First-principles data

According to PBEsol, CaCN2 [R-3m] has a CBM effective mass of 0.60 m_e.
At the PBE+rVV10L level, hexagonal close-packed yttrium shows a density of states N(E) averaged over approximately EF ± 0.2 eV of 1.968 states/eV per atom, a ⟨vF⟩ of 2.586 10⁵ m/s, an orientationally averaged unscreened plasma frequency of 3.994 eV, an unscreened plasma energy in the basal plane of 3.346 eV, a free-carrier plasma energy in the c direction of 5.045 eV and an orientationally averaged ρλ figure of merit of 10.31 10⁻¹⁶ Ω m².
At the r2SCAN level, α-scandium shows a density of states N(E) averaged over approximately EF ± 0.2 eV of 1.929 states/eV per atom, a VRH shear modulus G of 28.04 GPa, an E_Hill of 71.94 GPa, a C11 of 99.24 GPa, a C12 of 43.86 GPa and a C13 of 28.68 GPa. Experimentally, it has a shear modulus of 29.4 GPa (α, hcp, 300 K), a Young's modulus of 75.2 GPa (α, hcp, 300 K), a C11 of 98.1 GPa (α, close-packed hexagonal, single crystal, 300 K), a C12 of 39.7 GPa (hexagonal, single crystal, 298 K) and a C13 of 29.4 GPa (single crystal).
According to PBEsol on HSE06 bands with spin–orbit coupling, zinc-blende BP [F-43m] (at 20 GPa) has an electron mobility averaged over all directions at room temperature of 1089 cm² V⁻¹ s⁻¹ and a direction-averaged hole drift mobility at room temperature of 842.6 cm² V⁻¹ s⁻¹. When BP (F-43m) is measured, the hole mobility is 500 cm²/(V s) (1e+18 carriers per cm³, 295 K). When BP (F-43m) at ambient pressure is measured, the electron mobility is 120 cm²/(V s) (300 K, drift mobility, purest material).
At the PBEsol level, AlBAs2 [R3m] shows a C13 of 44.28 GPa, a C33 of 227.9 GPa, a C44 of 50.94 GPa, a νH of 0.230, a Vickers hardness predicted by an empirical model of 8.975 GPa and a longitudinal acoustic velocity (polycrystalline average) of 6.289 km s⁻¹.
At the MACE-MPA-0 (machine-learned potential) level, AlAg [P3m1] shows a formation energy of -0.04 eV/atom.
According to SevenNet-l3i5 (machine-learned potential), GaYN2 [P3m1] (-3% (0001) biaxial strain) has a total energy per atom referenced to zero strain of 13.37 meV atom⁻¹ and a ⟨σ∥⟩ (tension positive) of -4.949 GPa.
According to PBE, Ti3HfN2 [Amm2] has a V/N of 13.2 Å^3/atom.
According to LDA, nickeline (nickel monoarsenide) (-1% (0001) biaxial strain) has a density of states N(E) averaged over approximately EF ± 0.2 eV of 0.516 states/eV per atom, a total energy per atom referenced to zero strain of 2.195 meV atom⁻¹ and a ⟨σ∥⟩ (tension positive) of -2.636 GPa.
At the r2SCAN level, Mg2SrN2 [P-3m1] (+1.6% (0001) biaxial strain, out-of-plane dimension fixed) shows a CBM effective mass of 0.22 m_e.
According to SevenNet-0 (machine-learned potential), B2 ruthenium monoaluminide (+1.6% (001) biaxial strain) has a total energy per atom referenced to zero strain of 4.719 meV atom⁻¹ and a ⟨σ∥⟩ (tension positive) of 3.394 GPa.
At the PBE level, Al2InN3 [I-4m2] shows a calculated Eg of 1.64 eV.